First-principles data

PBEsol+U gives CaCeCo2O6 in R32 (at 2 GPa) a calculated band gap of 1.2 eV. DFT-LDA gives Sr₂NbSnO₆ in Fm3̄m a calculated band gap of 0.0 eV. GGA-PBEsol gives FeCoGa2 in P4/mmm (on the lattice of FePtGa2) a calculated band gap of 0.0 eV. PBE0 gives W2S3Se in Cm a calculated band gap of 2.0 eV. DFT-LDA gives Sc₃Y₂Al₃N₈ in Cm (biaxially strained by -0.8% in the (010) plane) a calculated band gap of 0.8 eV. r²SCAN predicts that Ti3Pt2NiGe3 in I-4m2 (+2.4% biaxial strain in the (001) plane) has a calculated band gap of 0.7 eV. r²SCAN gives Mg2HgSeTe2 in P3m1 a calculated band gap of 1.2 eV. HSE06@PBE predicts that GaAlN₂ in P3m1 (P3m1 configuration, 17% heteroatomic pairs) has a calculated band gap of 3.7 eV. GGA-PBE gives LiCuCl₂ in R3m (at 1.5 GPa) a calculated band gap of 1.5 eV. PBE+D3(BJ) gives Ga₂TeSe in R3m a calculated band gap of 0.3 eV. In the lab, GaTe0.5Se0.5 (alloy, monoclinic, C2/m) shows a band gap of 1.8 eV (nanostructure, photoluminescence). GGA-PBE predicts that InGa₂AlS₆ in R3 has a calculated band gap of 0.8 eV. RPBE predicts that a free-standing 2D crystal of GeSb₂STe₃ has a calculated band gap of 0.4 eV. optB86b-vdW gives Pt₂PdGe₂ in Amm2 (at 2.5 GPa) a calculated band gap of 0.0 eV. PBE+D3 predicts that AuSbS₂ in C2/m (at 1.5 GPa) has a calculated band gap of 0.0 eV. r²SCAN0 predicts that rutile FeF2 in P42/mnm (+1% uniaxial strain along [100]) has a calculated band gap of 4.7 eV. GW (G₀W₀@PBE) gives CdTe (uniaxial strain ε = -1% along [001]) a calculated band gap of 1.2 eV. In experiments on unstrained CdTe (zincblende, F-43m), the band gap is 1.49 eV (298 K, direct). GGA-PBE predicts that Pb₂SbTaO₆ in Amm2 has a calculated band gap of 1.4 eV. rev-vdW-DF2 gives SnGeO₂ in P4/nmm ((001) plane strained biaxially by +4.5%, remaining dimensions unchanged) a calculated band gap of 1.4 eV. GGA-PBEsol gives In6Te7 in P21/m (at 6 GPa) a calculated band gap of 0.0 eV. PW91 gives WMoSTe₃ in P3m1 a calculated band gap of 0.4 eV. GGA-PBE predicts that SnSi₁₁ in Cm (in the GeSi₁₁ lattice) has a calculated band gap of 0.3 eV. GLLB-SC predicts that wurtzite MgTe (initial structure: wurtzite) has a calculated band gap of 4.4 eV. In experiments on MgTe (P63mc), the band gap is 3.49 eV (β, wurtzite, direct). GGA-PBE gives Ru₂CoNiSi₈ in Cm (uniaxial strain ε = +1% along [010]) a calculated band gap of 0.0 eV. r²SCAN+rVV10 gives Ta₂Re₂SeTe₇ in P3m1 (at 3 GPa) a calculated band gap of 0.0 eV. r²SCAN gives RuNiBi₂ in P3̄m1 (biaxially strained by +1.6% in the (0001) plane) a calculated band gap of 0.0 eV. r²SCAN gives a sheet of SnSeTe (+1.2% biaxial strain in its plane) a calculated band gap of 0.2 eV. PBE0 gives SiGe₅N₈ in I4̄ (biaxially strained by +0.75% in the (001) plane) a calculated band gap of 4.3 eV. HSE gives MgGa₂PbO₆ in R3̄ (at 3 GPa) a calculated band gap of 3.4 eV. GGA-PBEsol gives Rb₂PbCdCl₆ in P4/mmm (in the Cs₂PbCdCl₆ lattice) a calculated band gap of 1.0 eV. mBJ gives wurtzite InP (biaxially strained by -2% in the (112̄0) plane) a calculated band gap of 1.8 eV. In the lab, InP (P63mc) shows a band gap of 1.42 eV (nanostructure, 300 K, photoluminescence). HSE06@PBE gives w-BN (uniaxial strain ε = +3% along [112̄0]) a calculated band gap of 6.6 eV. As measured, unstrained BN (hexagonal, P63/mmc) has a band gap of 6.4 eV (approximate). LAK predicts that ZrSiCSn in P3m1 (in the GeSiCSn lattice) has a calculated band gap of 0.0 eV.